La3SiTe2 [I4/mmm] | r2SCAN+rVV10 | volume per atom 32.8 Å³ per atom
Sr2CaF6 [P-3m1] | r2SCAN+rVV10 | volume per atom 15.1 Å³ per atom
Cs3Ga2AsSe3 [Pnma] | r2SCAN+rVV10 | volume per atom 34.2 Å³ per atom
MgHf2N3F [R-3m] | r2SCAN+rVV10 | volume per atom 11.4 Å³ per atom
hexagonal tungsten ruthenium nitride W₂RuN [P6̄m2] | DFT-r2SCAN | volume per atom 12.5 Å³ per atom
triclinic Cu₁₂Hg₅BeSn₆Se₁₈S₆ [P1] | HSEsol | volume per atom 22.7 Å³ per atom
Ti3B4Bi2 [Immm] | r2SCAN+rVV10 | volume per atom 14.3 Å³ per atom
cochromite (cobalt(II) chromite) | DFT-HSE06 | volume per atom 10.3 Å³ per atom [lab value: volume 10.34 Å³/atom (diffraction)]
tetragonal CuMg₈Zn₆AlTe₁₆ [I4̄2m] | DFT-r2SCAN | volume per atom 31.0 Å³ per atom
orthorhombic lanthanum gallium antimonide LaGaSb₂ [Cmcm] | r2SCAN+rVV10 | volume per atom 28.0 Å³ per atom
monoclinic cesium aluminum hafnium fluoride CsAl₂Hf₂F₁₅ [C2] | DFT-r2SCAN | volume per atom 15.0 Å³ per atom
monoclinic Sr₇CrTa₄V₄O₂₄ [P2/c] | r2SCAN+U | volume per atom 12.2 Å³ per atom
triclinic Rb₃MnRh₂Sn₅O₁₆ [P1̄] | DFT-r2SCAN | volume per atom 17.0 Å³ per atom
cubic La₄IrIn₁₂ intermetallic [Im3̄m] | DFT-r2SCAN | volume per atom 25.8 Å³ per atom
tetragonal LaZr₂Pt intermetallic [P4₂/nbc] | DFT-r2SCAN | volume per atom 24.1 Å³ per atom
tetragonal CsPt₅Ga₈ intermetallic [P4/mbm] | DFT-r2SCAN | volume per atom 20.5 Å³ per atom
δ-Pd₂Al₃ | r2SCAN+rVV10 | volume per atom 15.8 Å³ per atom
orthorhombic Hf₂N₂Te [Immm] | DFT-r2SCAN | volume per atom 19.1 Å³ per atom
CuFeMo2O8 [C2/c] | DFT-HSE06 | volume per atom 14.4 Å³ per atom
orthorhombic NH₄Cd₂ClF₄ [Pnma] | r2SCAN+rVV10 | volume per atom 11.3 Å³ per atom
rhombohedral calcium lead magnesium oxide CaPb₂MgO₆ [R3̄] | DFT-r2SCAN | volume per atom 13.3 Å³ per atom
trigonal calcium indium telluride Ca₃In₂Te₄ [P3̄m1] | DFT-r2SCAN | volume per atom 32.6 Å³ per atom
orthorhombic yttrium tungsten oxide YWO₄ [Cmmm] | r2SCAN+U | volume per atom 13.1 Å³ per atom
triclinic AuZn₁₆Sn₈Si₈P₃₁ [P1] | DFT-r2SCAN | volume per atom 20.8 Å³ per atom